DFT results

monoclinic Ga2S3 (Cc) (+1.2% biaxial strain in the (001) plane) was studied in r2SCAN, where its calculated E_g^dir equals 2.318 eV. In experiments on unstrained Ga2S3 (Cc), the band gap is 2.8 eV.
Ba2 Bi1 Nb1 O6 (C2/m) was studied in WC, where its calculated E_g^dir equals 2.092 eV. Experiment gives Ba2 Bi1 Nb1 O6 (double perovskite, R-3) a smallest direct gap of 3.24 eV (film, UV-vis transmission and reflection).
Within PBEsol, Al5 As3 In1 P3 (P3m1) (uniaxial [11-20] strain of -0.75%) is found to have a calculated E_g^dir of 1.132 eV.
Within HSE06@PBE, HBr phase III (Cmc21) (+1.2% biaxial strain in the (001) plane) is found to have a calculated E_g^dir of 5.908 eV.
C10H4F2O2Te (Pnma) was studied in HSE06+D3, where its calculated E_g^dir equals 3.726 eV, its isotropic shear modulus μ (Hill approximation) equals 3.68 GPa, its Hill-averaged Young's modulus equals 9.76 GPa and its ν_VRH equals 0.326.
Al2 Ga3 P2 Sb3 (I-4m2) (shear strain of +3% between the [110] and [001] directions) was studied in HSE06, where its calculated E_g^dir equals 0.913 eV, its E(ε) − E(0) equals 3.549 meV/atom and its shear stress component equals 1.497 GPa.
C2 Cl6 Zn1 (P2₁/c) (P = 2 GPa) was studied in optPBE-vdW, where its calculated E_g^dir equals 3.479 eV.
Al5P3As2 (C2) was studied in HSE06, where its calculated E_g^dir equals 2.598 eV and its hole effective mass (harmonic mean over directions) equals 0.313 m_e.
Within TPSSh, Mg1 Pb5 Se1 Te5 (P3m1) is found to have a calculated E_g^dir of 1.149 eV.
Within rVV10, In1 S1 Se1 (C2/m) is found to have a calculated E_g^dir of 0.422 eV.
diamond (C) was studied in r2SCANh, where its calculated E_g^dir equals 6.653 eV. As measured, it has a smallest direct gap of 7.3 eV (diamond, 298 K).
Within GW (G0W0 from r2SCAN), O4 Ru1 (C2/c) (-3% (100) biaxial strain, out-of-plane dimension fixed) is found to have a calculated E_g^dir of 4.657 eV.
Within r2SCAN+SOC, Na2ThSb2 (P-3m1) (+1.5% shear strain between [1-100] and [11-20]) is found to have a calculated E_g^dir of 1.379 eV.
GaAl2N3 (P3m1) was studied in HSE06@PBE, where its calculated E_g^dir equals 4.343 eV. As measured, GaAl2N3 (alloy, P63mc) has a band gap of 4.87 eV (film, optical transmittance and reflectance).
Hg2 Pb1 Se5 Zn2 (R3m) was studied in HSE06, where its calculated E_g^dir equals 0.676 eV.
Within HSE03, Ca1 O4 Sr3 (Pm-3m) is found to have a calculated E_g^dir of 4.567 eV.